DFT results

| crystal | space group | system | functional | remark | result | measured |
|---|---|---|---|---|---|---|
| hexagonal calcium iron nitride Ca3FeN3 | P63/m | - | PET-OMat-S (machine-learned potential) | - | average volume per atom 16.1 Å3/atom | - |
| monoclinic scandium gallium aluminum nitride Sc3Ga2AlN6 | Cm | +0.8% biaxial strain parallel to (100) | DFT (PBEsol) | - | directional harmonic mean hole mass ⟨1/mh*⟩⁻¹ 0.784 m0 | - |
| CoGe2 | Cmce | at 4 GPa | DFT-LDA | - | average volume per atom 13.3 Å3/atom | - |
| rhombohedral yttrium scandium oxide Y3ScO6 | R3 | +1% biaxial strain parallel to (10-10) | DFT (r2SCAN) | doubtful | directional harmonic mean hole mass ⟨1/mh*⟩⁻¹ 2.391 m0 | - |
| hcp Ni | P63/mmc | - | DFT-LDA | - | net magnetization 0.65 μB/atom | Ni (fcc, Fm-3m): saturation moment per atom = 0.61 μB (0 K) |
| SrTiO3 | P4mm | +0.8% biaxial strain in the (001) plane | DFT (r2SCAN) | - | average volume per atom 12.1 Å3/atom | unstrained SrTiO3 (Pm-3m): volume = 11.91 Å³/atom (diffraction) |
| rhombohedral magnesium nickel iron oxide MgNiFe4O8 | R3m | - | LAK | - | computed bandgap energy 0.90 eV | MgNiFe4O8 (alloy, Fd-3m): band gap = 1.85 eV (nanostructure, diffuse reflectance) |
| LuPdIn | P-62m | +2% biaxial strain in the (0001) plane, other dimensions held | DFT (PBE) | - | electronic DOS in a window of about ±0.2 eV centered on the Fermi energy 0.640 states/eV per atom | - |
| CaGa2 | P6/mmm | started as P-3m1 | DFT (r2SCAN) | doubtful: it includes the strain energy of another functional's geometry | total energy with respect to the R-3m structure -139.8 meV/atom | - |
| CaMg7Si4 | P-43m | - | DFT (r2SCAN) | - | computed bandgap energy 0.64 eV | - |
| orthorhombic gallium aluminum nitride Ga2AlN3 | Imm2 | uniaxial [010] strain of +1% | DFT (PBEsol) | - | average volume per atom 11.1 Å3/atom | - |
| monoclinic Ge2Sb2Se5 | Cm | +0.8% biaxial strain parallel to (010) | DFT (r2SCAN) | - | average volume per atom 27.1 Å3/atom | - |
| Pb2TiSnO6 | Amm2 | - | LAK | - | computed lowest direct band-gap energy E_dir 2.718 eV | - |
| 1T-TiSe2 | P-3m1 | -1.2% biaxial strain parallel to (0001) | PBE+D3(BJ) | - | out-of-plane strain normal to (0001) 0.645 % | - |
| trigonal indium gallium nitride InGaN2 | P3m1 | +1% biaxial strain parallel to (0001) | SevenNet-l3i5 (machine-learned potential) | - | E_strain 2.409 meV/atom; half-trace of the in-plane stress tensor (compression negative) 2.736 GPa | - |
| rhombohedral indium gallium oxide InGaO3 | R32 | - | DFT (PBEsol) | - | computed bandgap energy 1.32 eV | InGaO3 (β-Ga2O3 type, C2/m): band gap = 3.3 eV (approximate) |
| K2AgInF6 | Fm-3m | - | HSE06@PBE | - | computed bandgap energy 3.40 eV | - |
| trigonal aluminum titanium carbide Al3Ti3C4 | P3m1 | - | MACE-MPA-0 (machine-learned potential) | - | average volume per atom 12.5 Å3/atom | - |
| Cs3ClBr2 | P-6m2 | - | PBEsol+D3(BJ) | - | Voigt–Reuss–Hill shear modulus 5.40 GPa; Young's modulus (Voigt–Reuss–Hill average) 14.49 GPa; elastic stiffness c11 17.70 GPa; elastic stiffness c12 13.24 GPa; elastic stiffness c13 12.48 GPa | - |
| monoclinic intermetallic Ag5CuSn2 | Pm | uniaxial [001] strain of -1.2% | DFT (PBE) | - | average volume per atom 18.6 Å3/atom | - |
| MnGaSe2I | P2/m | - | PET-OMat-S (machine-learned potential) | - | average volume per atom 28.0 Å3/atom | - |
| tetragonal tin oxide SnO2 | P42/nmc | - | revPBE | - | computed lowest direct band-gap energy E_dir 1.156 eV | SnO2 (tetragonal, P42/mnm): band gap = 3.6 eV |
| RuSb4 | P-1 | - | PET-OMAD-S (machine-learned potential) | - | incompressibility 85 GPa | - |
| SrBr2 | P42/mnm | on the lattice of CaBr2 | DFT (r2SCAN) | - | lowest zone-center optical phonon frequency (negative if imaginary) -46.53 cm-1 | - |
| monoclinic La3Al3N2O6 | Cm | uniaxial ε_[001] = +2.4%, ε⊥ = 0 | DFT (PBEsol) | - | E_strain 5.188 meV/atom; applied uniaxial stress (σ > 0 for tension) 4.793 GPa | - |
| TaW3 | R-3m | - | MS2 | - | electronic DOS in a window of about ±0.4 eV centered on the Fermi energy 1.021 states/eV per atom | - |
| monoclinic SiO2 | C2 | shear strain of +1.2% between the [100] and [010] directions | DFT (PBEsol) | - | ⟨dNN⟩ 1.622 Å; shortest O–X distance (X in the first shell) 1.611 Å; first-shell O bond distance (max.) 1.645 Å | - |
| monoclinic rubidium calcium hafnium selenide Rb2CaHfSe4 | C2/m | uniaxial [100] strain of +1.2% | PET-MAD-S 1.6 (machine-learned potential) | - | average volume per atom 29.3 Å3/atom | - |
| monoclinic Ba3SrO2I4 | Cm | - | DFT (PBE) | doubtful | directional harmonic mean hole mass ⟨1/mh*⟩⁻¹ 1.387 m0 | - |
| hexagonal TiSiC2 | P63mc | uniaxial [0001] strain of -0.8% | DFT (PBEsol) | - | E_strain 0.474 meV/atom; applied uniaxial stress (σ > 0 for tension) -1.333 GPa | - |
| W2MoReSeS7 | - | sheet | DFT (r2SCAN) | doubtful | electron work function 4.13 eV | - |
| orthorhombic Sr2Cu2SiGe | Pmm2 | - | PET-OMat-S (machine-learned potential) | without LO-TO splitting | highest-frequency Γ mode without LO–TO splitting 295 cm-1 | - |